PtCuPTe2 (Cmc2_1, No. 36) by DFT-PBEsol => mean atomic volume 21.1 Å³ per atom
Sc4Pt3Zn (P4/mmm, No. 123), -0.8% biaxial strain in the (001) plane by SG4 => mean atomic volume 17.3 Å³ per atom
MnAg3 (P4/nmm) by DFT-PBEsol => mean atomic volume 15.8 Å³ per atom
ScHBrI (P3m1, No. 156) by rev-vdW-DF2 => mean atomic volume 21.3 Å³ per atom
IrSbP (P2_1/c, No. 14), -0.8% biaxial strain in the (001) plane by DFT-PBEsol => mean atomic volume 18.2 Å³ per atom
CsRbK4I6 (C2/m, No. 12) by DFT-r2SCAN => mean atomic volume 47.9 Å³ per atom
rock-salt scandium phosphide by DFT-r2SCAN => mean atomic volume 18.9 Å³ per atom [experiment: volume 18.74 Å³/atom (diffraction)]
cubic Laves phase ScNi2 by DFT-r2SCAN => mean atomic volume 13.4 Å³ per atom [experiment: volume 13.72 Å³/atom (diffraction)]
Ti2TaCu6 (P6/mmm), at 4.5 GPa by DFT-PBEsol => mean atomic volume 12.7 Å³ per atom
YIr2Zn3 (P6/mmm, No. 191) by DFT-HSE06 => mean atomic volume 16.9 Å³ per atom
CsNaZnS2 (C2/c, No. 15) by DFT-HSE06 => mean atomic volume 26.7 Å³ per atom
Gd6TaO12 (R-3, No. 148) by DFT-PBEsol => mean atomic volume 13.8 Å³ per atom
Pb5SSeTe3 (R3m, No. 160) by MACE-MPA-0 (machine-learned potential) (remark: doubtful: it relaxed to a cell whose proportions differ from the given one's by over 8%) => mean atomic volume 42.7 Å³ per atom
AgCuSe (P63/mmc) by DFT-PBEsol => mean atomic volume 17.0 Å³ per atom [experiment: AgCuSe (Pmmn): volume 17.57 Å³/atom (diffraction)]
ZrHf4Co (P4/mmm, No. 123) by DFT-PBEsol => mean atomic volume 19.3 Å³ per atom
Al2SSe2 (I4_1md, No. 109), at 2 GPa by DFT-PBEsol => mean atomic volume 25.1 Å³ per atom